Q: What does PBEsol give for ZnMgO₂ (space group P4̄m2, #115) (+2% (001) biaxial strain)?
A: The calculated smallest direct gap is 1.649 eV.
In the lab, ZnMgO2 (alloy, P63mc) shows a band gap of 4.5 eV (film).

Q: What does HSE06 give for Ag₂GeS₃ (space group Cc, #9) (+0.5% (010) biaxial strain)?
A: The lowest optical phonon at the zone centre (negative if imaginary) is 25.92 cm⁻¹.